First-principles data

compound & space group & case & observed & theory & remark & result \\
\hline
PbSi2CGe2 & P3m1, No. 156 & +1.6% biaxial strain in (0001), no Poisson relaxation & - & vdW-DF-C09 & - & density of states within about 0.2 eV of the Fermi level 0.249 states/eV per atom \\
Re2SeTe3 & P3m1, No. 156 & - & - & DFT-PBEsol & - & net magnetic moment 0.15 μB/atom \\
PdCoGaAl & P4mm, No. 99 & P = 8 GPa & - & DFT-PBEsol & - & volume 12.3 Å³/atom \\
CdNiPCl & I-4m2, No. 119 & - & - & RPBE & - & formation energy -0.03 eV/atom \\
Ni3Sb & P63/mmc & - & - & DFT-PBEsol & - & density 9.936 g/cm³; mean distance to the nearest neighbour 2.558 Å; lattice constant a 5.223 Å; lattice constant c 4.214 Å; mean distance from the Sb site to its 12 nearest neighbours 2.613 Å \\
fcc copper & - & - & shear modulus 44 GPa (approximate), Young's modulus 129.8 GPa (isotropic), C11 166.1 GPa (fcc, single crystal, 298 K), C12 124.9 GPa (fcc), C44 75.4 GPa (at room temperature, by averaging published measurements, on single crystals), Poisson's ratio 0.33 (fcc, approximate) & MACE-MPA-0 (machine-learned potential) & - & shear modulus (Hill average) 45.76 GPa; Young's modulus (Hill average) 122.9 GPa; elastic constant C11 157.6 GPa; elastic constant C12 117.4 GPa; elastic constant C44 78.57 GPa; Poisson's ratio (Hill average) 0.343 \\
TiGeO4 & P-421m, No. 113 & - & - & rigid-ion Morse (force field) & - & volume 9.9 Å³/atom \\
Pb4CdSe3Te2 & Cm & - & - & DFT (r2SCAN) & doubtful: it includes the strain energy of another functional's geometry & formation energy -0.59 eV/atom \\
Ge3Si5C4 & Pm, No. 6 & +0.8% biaxial strain parallel to (100) & - & DFT-PBE & doubtful & energy relative to the unstrained cell 0.752 meV/atom \\
BaCaHf2O6 & P4/mmm, No. 123 & lattice parameters set to SrCaHf2O6 values & - & B3LYP & - & calculated band gap 5.59 eV \\
SnSTe & R3m & on the lattice of ReSTe & - & PBE+D3(BJ) & - & density of states within about 0.2 eV of the Fermi level 0.481 states/eV per atom; mean Fermi velocity 8.635 10⁵ m/s \\
SnSi4C5 & I-4, No. 82 & - & - & MACE-MPA-0 (machine-learned potential) & - & formation energy -0.03 eV/atom \\
SrCl2 & Pnnm & - & SrCl2 (Fm-3m): volume 28.23 Å³/atom (diffraction) & r2SCAN+D3(BJ)-ATM & - & volume 32.0 Å³/atom \\
W2SSe3 & Pmn21, No. 31 & -0.75% biaxial strain parallel to (001) & - & PBE+D3(BJ) & - & calculated band gap 0.85 eV \\
In3AlB2N6 & Cm & - & - & DFT-PBEsol & - & mean electron effective mass 0.21 m_e \\
MoSiC2 & P63mc, No. 186 & - & - & DFT (r2SCAN) & - & density of states within about 0.2 eV of the Fermi level 0.314 states/eV per atom \\
K2NaCl3 & P-3m1, No. 164 & - & - & r2SCAN+D3(BJ) & - & volume 27.0 Å³/atom \\
2H-SiC & P63mc & +1.6% biaxial strain in the (10-10) plane & unstrained SiC (P63mc): volume 10.34 Å³/atom (diffraction) & DFT-PBEsol & - & volume 10.7 Å³/atom \\
NaBaHfBiO6 & F-43m, No. 216 & -1.5% uniaxial deformation along [110] & - & DFT (r2SCAN) & - & calculated band gap 2.00 eV \\
InGaTe2 & P-6m2, No. 187 & - & - & PBE+D3 & - & lowest optical phonon at the zone centre (negative if imaginary) 30.34 cm⁻¹ \\
NbMoO4 & C2/m & +1.2% biaxial strain in the (010) plane & - & DFT-PBEsol & - & density of states within about 0.4 eV of the Fermi level 0.315 states/eV per atom; energy relative to the unstrained cell 4.027 meV/atom; mean in-plane stress, positive in tension 5.244 GPa \\
Bi2InSbTe6 & - & free-standing 2D crystal & - & DFT-PBE & - & mean electron effective mass 0.34 m_e \\
CaCd2As2 & P-3m1, No. 164 & - & - & PBEsol+D3(BJ) & without LO-TO splitting & highest zone-center phonon frequency 199 cm-1 \\
MgZnO2 & Cmmm, No. 65 & Cmmm starting geometry, form 1 & MgZnO2 (alloy, P63mc): band gap 4.5 eV (film) & HSE06@PBE & - & calculated band gap 3.87 eV \\
TaW2MoS8 & P-6m2, No. 187 & - & - & SevenNet-0 (machine-learned potential) & doubtful: it includes the strain energy of another functional's geometry & formation energy -0.90 eV/atom \\
Rb2TeO3 & C2/m & +2% biaxial strain in the (010) plane & - & PET-OMAD-S (machine-learned potential) & - & energy relative to the unstrained cell 2.031 meV/atom; mean in-plane stress, positive in tension 0.631 GPa \\
PbGe & F-43m, No. 216 & lattice parameters set to SnGe values & - & DFT-PBEsol & without LO-TO splitting & highest zone-center phonon frequency 209 cm-1 \\
L10 NiPt & P4/mmm, No. 123 & - & Ni0.5Pt0.5 (alloy, Fm-3m): ordered moment 0.28 μB (for Ni, magnetic diffuse neutron scattering) & DFT-PBE & - & density of states within about 0.2 eV of the Fermi level 1.486 states/eV per atom; mean Fermi velocity 3.231 10⁵ m/s; spin polarisation near the Fermi level -60.01 %; largest spin moment on one atom 0.800 μB \\
aluminum trifluoride & Pm-3m, No. 221 & -3% biaxial strain in (001), no Poisson relaxation & unstrained AlF3 (R-3c): band gap 11.0 eV (approximate value) & DFT-PBEsol & - & calculated smallest direct gap 8.679 eV \\
ZrSSe & - & free-standing 2D crystal & - & PET-MAD-S 1.6 (machine-learned potential) & - & mean in-plane Young's modulus of the sheet 70.09 N/m \\
potassium lutetium sulfide & R-3m, No. 166 & - & optical gap 4.03 eV (at room temperature, by photoluminescence excitation, on Eu-doped single-crystalline platelets) & DFT-PBE & doubtful & calculated band gap 2.44 eV \\
bismuth & Im-3m, No. 229 & - & Bi (R-3m): bulk modulus 31.3 GPa (cast) & DFT-PBEsol & - & bulk modulus 61 GPa \\